| Compound | Space group | Case | experiment | Method | Calculated electronic band gap [eV] |
|---|---|---|---|---|---|
| CsSrBiBr$_6$ | P312, #149 | (11$\bar{2}$0) in-plane biaxial strain of -0.8% | - | hybrid DFT (HSE06) | 4.47 |
| BaAu2SiTe3Se | P1 | -0.8% uniaxial strain along [100] | - | hybrid DFT (HSE06) | 1.37 |
| HgZn$_3$S$_2$Se$_2$ | Pm, #6 | uniaxial [100] strain of +1% | - | SOGGA | 0.77 |
| Sc2S3 | R-3c | +1.6% biaxial strain in the (11-20) plane | unstrained Sc2S3 (Fddd): band gap 2.8 eV | RS-DDH | 2.51 |
| La$_3$Y$_3$Bi$_3$Te$_2$Se | Cm, #8 | pressurized to 3 GPa | - | hybrid DFT (HSE06) | 0.00 |
| Ba$_3$SrTa$_2$O$_9$ | P$\bar{3}$m1, #164 | (10$\bar{1}$0) in-plane biaxial strain of +1.2% | - | HISS | 5.78 |
| HfSH$_2$ | R3m, #160 | - | - | mBEEF | 0.61 |
| RbPtO$_6$Cl | P312, #149 | +1% [0001] uniaxial strain, lateral dimensions fixed | - | r²SCAN0+SOC | 4.37 |
| NaGaVO4 | I-4 | - | - | DFT (PBEsol) | 0.00 |
| GaHBr | Immm, #71 | - | - | GAM | 2.49 |
| InAl$_4$As$_4$Sb | R3m, #160 | - | - | HSEsol | 1.23 |
| NaSr2CsCl6 | R3 | - | - | hybrid DFT (HSE06) | 6.43 |
| CdSnSiO$_5$ | C2/c, #15 | pressurized to 8 GPa | - | M06-2X | 8.04 |
| BSe | R$\bar{3}$m, #166 | (0001) in-plane biaxial strain of +0.8% | - | DD-r²SCANH | 2.76 |
| cubic diamond (C) | - | (110) in-plane biaxial strain of +3% | unstrained C (diamond, Fd-3m): band gap 5.5 eV (bulk) | HSEsol | 4.86 |
| Sn$_2$C$_3$ | I$\bar{4}$m2, #119 | - | - | hybrid DFT (HSE06) | 0.77 |
| LaAuSe$_2$ | Pnnm, #58 | (010) in-plane biaxial strain of -4.5% | - | DFT-LDA | 1.27 |
| ScBrCl2 | P1 | - | - | evGW@r²SCAN | 7.34 |
| Ni$_2$In$_3$ | P$\bar{3}$m1, #164 | - | - | MS0 | 0.00 |
| AgAlS$_2$ | P$\bar{4}$m2, #115 | pressurized to 1.5 GPa | AgAlS2 (I-42d) at ambient pressure: band gap 3.13 eV (single crystal, room-temperature gap) | DFT-LDA | 1.50 |
| BN | P$\bar{6}$m2, #187 | uniaxial [0001] strain of +1% | unstrained BN (P-6m2): optical gap 6.04 eV (deep-UV cryogenic micro-photoluminescence of the exciton) | GFN1-xTB (tight binding) | 3.98 |
| Sc$_2$TiInN | P4/mmm, #123 | - | - | HSEsol | 0.00 |
| AgSr$_2$LaSe$_4$ | P2/m, #10 | - | - | hybrid DFT (HSE06) | 1.80 |
| CsRbH$_4$N$_2$ | Pm, #6 | fixed CsKH$_4$N$_2$ cell | - | hybrid DFT (HSE06) | 3.37 |
| Mg$_7$Se$_6$Te | R3m, #160 | - | - | hybrid DFT (HSE06) | 2.35 |
| SrCaAuAl | Amm2, #38 | - | - | HSE12 | 0.00 |
| BaCd$_5$ | P6/mmm, #191 | - | - | DFT-LDA | 0.00 |
| HgB$_2$C$_8$N$_8$ | P$\bar{3}$m1, #164 | (0001) in-plane biaxial strain of -1.5% | - | PBEsol+D3 | 4.58 |
| LaPt$_2$Al$_2$ | P4/mmm, #123 | fixed LaPt$_2$Zn$_2$ cell | - | HISS | 0.00 |
| CuPdSn$_8$ | C222, #21 | - | - | HISS | 0.00 |
| NaTlZnS$_2$ | C2/m, #12 | - | - | hybrid DFT (HSE06) | 2.04 |
| InAl3Se4 | P63mc | at 1.5 GPa | - | DD-r²SCANH | 1.96 |